Calculated properties

- S1 Se1 W1 in R3m, two-dimensional crystal, 1 layer: DFT-PBEsol (remark: doubtful) IP 5.86 eV
- As2Se3 in P21/c, sheet, 2 layers: PBEsol+D3(BJ) IP 5.11 eV
- As2 Ga5 P2 Sb1 in R3m, (11-20) slab, 6.1 Å film: PBE+D3 IP 5.07 eV
- SC16 GaAs in Pa-3, (1 1 0) slab, 4.9 Å film: DFT-r2SCAN (remark: doubtful: the cells may differ in a second way, such as a distortion that only some of them made, so their differences needn't come from the stated change) IP 5.22 eV [expt.: GaAs (F-43m): ionisation energy 5.49 eV ((110) face, photothreshold)]
- Zn3SO2 in Cmc21, (110) surface, 5.2 Å film: PW91 IP 6.35 eV
- Mg1 Pb1 S1 Se1 in R3m, (11-20) slab, 8.0 Å film: HSE06@PBE IP 5.49 eV
- In1 N2 Sc1 in P4/mmm, (1 1 0) slab, 11.5 Å film: r2SCAN+D3(BJ)-ATM IP 3.84 eV
- Bi2 O2 Te1, (101)-oriented film, about 8 Å thick (on the ordered crystal's own axes), with As for the outermost Bi: r2SCAN+D3(BJ) IP 5.54 eV
- TiSnS4, (110) film, about 8 Å thick (on the ordered crystal's own axes), with Te for the outermost S: DFT-PBEsol IP 5.58 eV
- K1 S2 Y1 in R-3m, (11-20) slab, 6.1 Å film: r2SCAN+D3(BJ) IP 4.45 eV
- BiSbSeTe2, sheet: HSE06@PBE IP 5.43 eV
- In3 S1 Se1 Te1, two-dimensional crystal: DFT-PBEsol (remark: doubtful) IP 5.78 eV
- In1 N3 Sc1 Y1 in Imm2, (0 1 0) slab, 4.7 Å film: DFT-PBE IP 3.85 eV
- Br2 Pb1 in R-3m, two-dimensional crystal, 2 layers: HSE06@PBE IP 7.53 eV
- zincblende GaP in F-43m, (1 1 0) slab, 15.4 Å film: WC IP 5.33 eV [expt.: ionisation energy 6.01 eV ((110) face)]
- Ge1 O4 Si1 in Cmmm, (0 1 0) slab, 12.4 Å film: DFT-PBE IP 7.79 eV